Simulation summary

Task: estimate the r²SCAN+U result for CrNa2KF6 (P21/c).
Answer: m*_DOS (electrons) 30 m₀, effective DOS Nc (T = 300 K) 4.1e+21 cm^-3, energy difference from the first conduction band to the next with the same spin 0.00 eV, spin splitting between the conduction band edges 0.83 eV, mh 45 m₀ and hole DOS mass mdh 20 m₀

Q: What does DFT (r2SCAN) give for GaRhGe (F-43m)?
A: The mean atomic volume is 16.8 Å3/atom.

Q: What does r²SCAN+U give for USr2Rb3O6 (C2/m)?
A: The energy above the convex hull is 0.0 meV atom⁻¹ and the ρ is 5.65 g/cm³.

Q: What does DFT (r2SCAN) give for PdRu5Ta6 (Immm)?
A: The electron occupation of the 5d subshell per tantalum atom is 3.8, the tantalum 5d band centre (filled states only, Fermi level at zero) is -3.10 eV, the electron occupation of the 4d subshell per ruthenium atom is 7.3, the ruthenium 4d band centre (filled states only, Fermi level at zero) is -3.20 eV, the electron occupation of the 4d subshell per palladium atom is 9.1 and the palladium 4d band centre (filled states only, Fermi level at zero) is -4.19 eV.

Q: What does DFT (r2SCAN) give for Zn2Au3Nb (P4/mmm)?
A: The Zn quadrupolar coupling magnitude is 1.87 MHz and the highest Zn NQR frequency is 0.560 MHz.

Q: What does DFT (r2SCAN) give for Al2InN3 (Cmc21)?
A: The mean atoms-in-molecules (AIM) charge on In is 1.55 e, the mean atoms-in-molecules (AIM) charge on Al is 2.48 e and the mean atoms-in-molecules (AIM) charge on N is -2.17 e.

Task: estimate the DFT (r2SCAN) result for Al5Cu5La2 (Pmmm).
Answer: interband ε2 at 3 eV 13 and interband ε2 at 5 eV 9.2

Q: What does r²SCAN+rVV10 give for ZrTlH2Cl8 (C2/m)?
A: The mean atomic volume is 24.9 Å3/atom.

Task: estimate the r²SCAN+U shifted to the HSE06 gap result for RbFeCrF6 (C2).
Answer: refractive index at 589 nm for light polarized nearly perpendicular to the ab plane 1.46, n (λ = 589 nm, E at 4° to a) 1.47 and index of refraction along b at a wavelength of 589 nm 1.48

Q: What does r²SCAN+rVV10 shifted to the HSE06 gap give for Mg2KCsP2 (P4mm)?
A: The calculated onset–gap separation (E_onset − E_gap) is 0.13 eV, the threshold energy for direct absorption of 10 per micrometer is 3.10 eV, the linear absorption coefficient (direct transitions, 589 nm) is 0.00 per μm and the ideal PCE at 0.5 μm absorber thickness (direct transitions only) is 13.3 %.

Q: What does r²SCAN+rVV10 give for C4H4ILiO5 (P21/c)?
A: The modulus of rigidity is 6.6 GPa, the elastic modulus is 17.7 GPa, the Poisson's ratio ν is 0.34, the ρ is 2.44 g/cm³, the bulk modulus is 16.6 GPa and the universal anisotropy is 9.3.

Q: What does DFT (r2SCAN) give for In6Ir4Sr (I-42m)?
A: The electronic DOS at the Fermi energy is 0.64 per eV per atom.

Q: What does DFT (r2SCAN) give for Ti2YSi4 (Immm)?
A: The lightness (L*) is 75, the a* coordinate in CIELAB color space is 2, the CIELAB b* (+ yellow, − blue) is 6 and the C* is 7.

Experimentally, KClO3 (P21/m) has a band gap of 8.0 eV (reflection and photoemission yield spectra).
Q: What does DFT (r2SCAN) give for KClO3 phase II (R3m)?
A: The calculated band gap Eg is 5.53 eV.

Q: What does DFT (r2SCAN) give for Au6Pd (P4/mmm)?
A: The average QTAIM atomic volume of Pd is 15.2 Å³ and the average QTAIM atomic volume of Au is 19.0 Å³.

Q: What does DFT (r2SCAN) give for Ga3AgY2 (Fmmm)?
A: The Drude plasma frequency is 3.84 eV, the Fermi velocity vF (rms) is 5.05 ×10⁵ m/s, the ρ0λ product is 18.0 ×10⁻¹⁶ Ω m², the smallest intraband plasma frequency is 3.60 eV, the max. plasma freq. is 4.19 eV and the figure of merit ρλ along the optimal transport axis is 14.7 ×10⁻¹⁶ Ω m².